Computed values

Calculations on Si3GeC4 in Cm (Cm order with 33% unlike pairs) with PBEsol yield an atomic volume of 10.7 Å^3/atom. Calculations on cubic antiperovskite Sr3SiO in Pm-3m with MACE-MPA-0 (machine-learned potential) yield an atomic volume of 25.7 Å^3/atom. Experiment gives Sr3SiO (Pnma) a volume of 25.54 Å³/atom (diffraction). With PBEsol, we obtain for Pt4CuAl3 in Pmmm (at 1.5 GPa) an atomic volume of 13.8 Å^3/atom. Calculations on WMo3S6Se2 in Imm2 (at 0.5 GPa) with PET-MAD-S 1.6+D3(BJ) (machine-learned potential) yield an atomic volume of 18.3 Å^3/atom. Calculations on Fe2PtCoNi4 in P4/mmm with LDA yield an atomic volume of 10.9 Å^3/atom. Calculations on Pt2Ni2AgRu3 in I4mm with SevenNet-0 (machine-learned potential) yield an atomic volume of 14.1 Å^3/atom. With Stillinger-Weber (force field), we obtain for Hg3SSe2 in P3m1 (+1% uniaxial strain along [0001]) an atomic volume of 27.2 Å^3/atom. Calculations on aluminum antimonide in R-3m (at 2 GPa) with LDA+SOC yield an atomic volume of 21.4 Å^3/atom. As measured, AlSb (F-43m) at ambient pressure has a volume of 28.86 Å³/atom (diffraction). With PET-MAD-S 1.6 (machine-learned potential), we obtain for W3MoO12 in I4mm (+2% biaxial strain in the (110) plane) an atomic volume of 14.3 Å^3/atom. With PBEsol, we obtain for Si2CGe in Pmc21 (-0.5% biaxial strain in the (100) plane) an atomic volume of 14.8 Å^3/atom. Calculations on Tl2YBiS4 in Imma with PET-OMAD-S (machine-learned potential) yield an atomic volume of 24.8 Å^3/atom. With r2SCAN, we obtain for Li2CuPS4 in I-42m an atomic volume of 18.2 Å^3/atom. With HSE06, we obtain for FeSeO in P21/c (at 15 GPa) an atomic volume of 11.1 Å^3/atom. Calculations on Hg2MgTe3 in P-3m1 with HISS yield an atomic volume of 27.4 Å^3/atom. With CHGNet 0.3.0 (machine-learned potential), we obtain for Al3PtCu in R3m (at 2.5 GPa) an atomic volume of 14.7 Å^3/atom. Calculations on Pt2Al in Pmma (-3% biaxial strain in the (100) plane) with r2SCAN yield an atomic volume of 14.2 Å^3/atom.